First-principles data

C13H9NSe in P212121, at 2 GPa by r²SCAN+D4 → theoretical minimum direct energy gap 2.436 eV
Ge7Si in P-4m2, +2% uniaxial strain along [100], other dimensions held by revTPSS (remark: doubtful: the gap is so narrow that the bands may be crossed or inverted) → theoretical minimum direct energy gap 0.266 eV
high tridymite (SiO2), +1.5% [11-20]/[0001] shear strain by mTASK → theoretical minimum direct energy gap 9.086 eV; vs expt.: unstrained SiO2 (P42/mnm): optical gap 8.75 eV (single crystal, 290 K, optical absorption threshold)
SrSnTeO6 in P312 by GW (G₀W₀@LDA) → theoretical minimum direct energy gap 5.185 eV
triclinic C6H4ClNO2 in P1, no. 1, at a pressure of 4 GPa by DD-r²SCANH → theoretical minimum direct energy gap 5.403 eV
SrPdH6 in R-3m by hybrid DFT (HSE06) → theoretical minimum direct energy gap 3.546 eV, median photon energy of the optical transitions 6.408 eV
monoclinic Pb3Zn3SeTe5 in Cm, no. 8 by hybrid DFT (HSE06) → theoretical minimum direct energy gap 1.212 eV
LuF3 in P63/mmc by hybrid DFT (HSE06) → theoretical minimum direct energy gap 10.26 eV
KAg2PCl6 in R3, +3% biaxial strain in the (0001) plane by r²SCAN50 → theoretical minimum direct energy gap 6.839 eV
monoclinic Ba2Cu2Cd2S5 in C2/m, no. 12 by DD-RSH-CAM → theoretical minimum direct energy gap 2.719 eV; vs expt.: band gap 2.21 eV (UV-vis diffuse reflectance)
monoclinic CaSiP2O8 in C2/c, no. 15 by mBJ → theoretical minimum direct energy gap 7.925 eV
triclinic C14H14Cl2HgN2O in P-1, no. 2 by HSE06+D3 → theoretical minimum direct energy gap 2.979 eV
rhombohedral In3BN4 in R-3m, no. 166, at a pressure of 6 GPa by hybrid DFT (HSE06) → theoretical minimum direct energy gap 1.639 eV
LaHO2 in P21/m by r²SCANh → theoretical minimum direct energy gap 5.441 eV
GeBiSbTe4, atomically thin sheet by DFT (PBEsol) → theoretical minimum direct energy gap 0.975 eV
tetragonal CdHfO3 in I4/mcm, no. 140 by WC → theoretical minimum direct energy gap 1.228 eV
monoclinic HfTiSnS6 in Cm, no. 8 by DFT (LDA) → theoretical minimum direct energy gap 0.662 eV
triclinic C18H10O4 in P-1, no. 2 by r²SCAN+D3(BJ) → theoretical minimum direct energy gap 1.644 eV
orthorhombic HfSiC2 in Pmc21, no. 26 by hybrid DFT (HSE06) → theoretical minimum direct energy gap 1.153 eV
trigonal Zn6S5Se in P31m, no. 157 by hybrid DFT (HSE06) → theoretical minimum direct energy gap 3.246 eV
rhombohedral Ag6SeO6 in R-3, no. 148 by v2-sregTM (remark: doubtful: the gap is so narrow that the bands may be crossed or inverted) → theoretical minimum direct energy gap 0.575 eV
cubic K2NaNF6 in Fm-3m, no. 225 by hybrid DFT (HSE06) → theoretical minimum direct energy gap 4.380 eV, directionally averaged hole effective mass (harmonic mean) 6.253 mₑ
Cu2CdSiS4 in Pmn21, at 7.5 GPa by HSE12 → theoretical minimum direct energy gap 3.066 eV, median photon energy of the optical transitions 7.534 eV; vs expt.: Cu2CdSiS4 (orthorhombic, Pmn21) at ambient pressure: band gap 2.45 eV
LiCa2AgCl6 in R3 by vdW-DF → theoretical minimum direct energy gap 3.902 eV